Formula	Symmetry	Case	Functional	Remark	Result	experimental value
Cr3MoRu2	#166	-	DFT-r2SCAN	-	mass per unit volume 9.721 g cm⁻³; mean nearest-neighbour distance 2.513 angstrom; cell parameter a 4.739 angstrom; lattice parameter c 11.96 angstrom; Cr–neighbour distance averaged over the 6 closest atoms 2.386 angstrom; Mo–neighbour distance averaged over the 6 closest atoms 2.418 angstrom	-
CdZn4Se2Te3	R3m	-2% uniaxial strain along [1-100]	PET-OMat-S (machine-learned potential)	-	strain energy 1.884 meV atom⁻¹; tension-positive uniaxial stress -1.064 GPa	-
In2Ga2Se3Te	#8	+2% biaxial strain parallel to (100)	HSE06+D3(BJ)	-	computed bandgap energy 0.77 eV	-
SeICl	P1	-	optPBE-vdW	without LO-TO splitting	highest phonon wavenumber at q = 0 (without LO–TO splitting) 326 cm⁻¹	-
YCuMnGe2	#119	uniaxial strain ∥ [110]: -0.75%	DFT-r2SCAN	-	magnetic moment 0.74 Bohr magnetons per atom	-
TaAu2	#139	-	r²SCAN+rVV10	-	ΔEf 0.02 eV per atom	-
CaWO4	P2/c	-	DFT-PBEsol	-	mass per unit volume 6.285 g cm⁻³; mean nearest-neighbour distance 1.916 angstrom; cell parameter a 5.151 angstrom; length of lattice vector b 5.737 angstrom; lattice parameter c 5.161 angstrom; lattice angle β of the conventional cell 94.03 deg	CaWO4 (scheelite, I41/a): density 6.1 g/cm³ (specific gravity)
In2GaN3	P-3m1	-	DFT-PBEsol	-	lowest optical phonon frequency at Γ (imaginary shown as negative) 105.5 cm⁻¹	-
Al2B	R-3m	-	DFT-HSE06	-	computed bandgap energy 0.00 eV	-
Ti2Rh	#139	-	SCAN	-	ΔEf -0.74 eV per atom	-
AgLaTiO4	#129	-	DFT-HSE06	-	volume 13.8 Å³/atom	volume 13.31 Å³/atom (diffraction)
cuprite Cu2O	-	+1.5% biaxial strain parallel to (111)	DFT-HSE06	-	computed bandgap energy 2.00 eV	unstrained Cu2O (Pn-3m): band gap 2.0 eV (0 K)
Rb2AgAsF6	#225	-	GW (G0W0 from PBE)	-	computed bandgap energy 4.32 eV	-
BaCdSe2O6	#148	-	DFT-r2SCAN	-	harmonic average of the effective mass of holes over crystal directions 2.820 mₑ	-
Hf2NbAl	P4/mmm	-	DFT-PBEsol	without LO-TO splitting	highest phonon wavenumber at q = 0 (without LO–TO splitting) 298 cm⁻¹	-
CdPb3Se3Te	#160	-	r²SCAN+SOC	-	ΔEf -0.47 eV per atom	-